Q: What does revPBE+D3 give for paraelectric antimony sulphoiodide (Pnma)?
A: The elastic constant C33 is 41.7 GPa, the elastic constant C44 is 33.6 GPa and the elastic constant C66 is 16.7 GPa.

Q: What does HSE06+D3 give for zircon erbium vanadate?
A: The elastic constant C33 is 350 GPa, the elastic constant C44 is 52.9 GPa and the elastic constant C66 is 20.3 GPa.
As measured, it has a C33 of 313 GPa (Brillouin scattering), a C44 of 50.1 GPa (Brillouin scattering) and a C66 of 17.7 GPa (Brillouin scattering).

Task: estimate the DFT (LDA) result for perovskite KZnF3 (Pm-3m).
Answer: elastic constant C33 164 GPa, elastic constant C44 35.2 GPa and elastic constant C66 35.2 GPa
As measured, it has a C44 of 38.1 GPa.

Task: estimate the revPBE+D3 result for hafnium tin carbide MAX phase.
Answer: elastic constant C33 265 GPa, elastic constant C44 112 GPa and elastic constant C66 101 GPa

Task: estimate the revPBE result for hemimorphite (Zn4Si2O7(OH)2·H2O).
Answer: elastic constant C33 109 GPa, elastic constant C44 17.5 GPa and elastic constant C66 24.2 GPa

Task: estimate the vdW-DF3-opt2 result for caesium tetrachloromercurate (Pnma).
Answer: elastic constant C33 15.1 GPa, elastic constant C44 1.4 GPa and elastic constant C66 2.1 GPa

Task: estimate the B3LYP result for tetragonal Pb2CsBr5 (I4/mcm).
Answer: elastic constant C33 11.2 GPa, elastic constant C44 4.2 GPa and elastic constant C66 10.3 GPa

Task: estimate the revPBE result for zinc-blende boron nitride.
Answer: elastic constant C33 763 GPa, elastic constant C44 431 GPa and elastic constant C66 431 GPa
Experiment gives it a C44 of 480 GPa.

Q: What does revTPSS give for skutterudite cobalt triarsenide?
A: The elastic constant C33 is 266 GPa, the elastic constant C44 is 82.1 GPa and the elastic constant C66 is 82.1 GPa.

Task: estimate the optB88-vdW result for the strontium indium arsenide SrIn2As2 (P63/mmc).
Answer: elastic constant C33 83.8 GPa, elastic constant C44 26.5 GPa and elastic constant C66 30.2 GPa

Task: estimate the DFT-r2SCAN result for C-type scandium sesquioxide.
Answer: elastic constant C33 288 GPa, elastic constant C44 92.5 GPa and elastic constant C66 92.5 GPa

Q: What does rVV10 give for C11b moly disilicide?
A: The elastic constant C33 is 480 GPa, the elastic constant C44 is 189 GPa and the elastic constant C66 is 187 GPa.
Measurements on MoSi2 (I4/mmm) find a C33 of 514.5 GPa, a C44 of 204.2 GPa and a C66 of 200 GPa (C11b, single crystal, 0 K values).

Task: estimate the r2SCANh result for Ni3Si (Pm-3m).
Answer: elastic constant C33 357 GPa, elastic constant C44 151 GPa and elastic constant C66 151 GPa

Task: estimate the r2SCAN0 result for Bi2Ge3O9 (P63/m).
Answer: elastic constant C33 75.9 GPa, elastic constant C44 30.9 GPa and elastic constant C66 50.6 GPa

Q: What does MS2 give for rock-salt caesium hydride (Fm-3m)?
A: The elastic constant C33 is 23.3 GPa, the elastic constant C44 is 5.3 GPa and the elastic constant C66 is 5.3 GPa.

Q: What does r2SCANh give for Ti4Ni2O (Fd-3m)?
A: The elastic constant C33 is 318 GPa, the elastic constant C44 is 116 GPa and the elastic constant C66 is 116 GPa.

Task: estimate the r2SCANh result for half-Heusler titanium cobalt antimonide.
Answer: elastic constant C33 305 GPa, elastic constant C44 78.5 GPa and elastic constant C66 78.5 GPa

Task: estimate the r2SCAN+D3 result for AlTi4N3 (P63/mmc).
Answer: elastic constant C33 408 GPa, elastic constant C44 178 GPa and elastic constant C66 170 GPa

Task: estimate the DFT-PBE result for antifluorite sodium monosulfide (Fm-3m).
Answer: elastic constant C33 53.8 GPa, elastic constant C44 17.4 GPa and elastic constant C66 17.4 GPa
As measured, Na2S (Fm-3m) has a C44 of 21.3 GPa (antifluorite).

Q: What does RPBE give for rock-salt titanium(III) nitride?
A: The elastic constant C33 is 543 GPa, the elastic constant C44 is 160 GPa and the elastic constant C66 is 160 GPa.
In experiments on TiN (Fm-3m), the C44 is 163 GPa (cubic).

Task: estimate the PBE+D3 result for wurtzite CdS (P63mc).
Answer: elastic constant C33 90.6 GPa, elastic constant C44 13.6 GPa and elastic constant C66 14.9 GPa
In the lab, it shows a C33 of 94.4 GPa (greenockite, single crystal, 298 K), a C44 of 14.6 GPa (wurtzite) and a C66 of 16.3 GPa.

Task: estimate the r2SCAN+rVV10 result for ReO3-type scandium(III) fluoride.
Answer: elastic constant C33 263 GPa, elastic constant C44 18.6 GPa and elastic constant C66 18.6 GPa

Q: What does DFT-PBE give for pyrope (Al2Mg3Si3O12)?
A: The elastic constant C33 is 267 GPa, the elastic constant C44 is 80.7 GPa and the elastic constant C66 is 80.7 GPa.
In experiments on it, the C44 is 90 GPa (pyrope, garnet, single crystal, 298 K).

Task: estimate the MS2 result for Na3Li(SO4)2·6H2O (R3c).
Answer: elastic constant C33 55.1 GPa, elastic constant C44 13.1 GPa and elastic constant C66 17.6 GPa